Simulation summary

1. InBSb2 (R3m): DFT-PBE volume per atom 26.8 Å3/atom
2. h-BN (P63/mmc): GW (G0W0 from PBE) calculated Eg^dir 4.903 eV; vs observed: BN (hexagonal (h-BN), P63/mmc): smallest direct gap 6.45 eV (film, doped, 300 K, photocurrent excitation spectroscopy)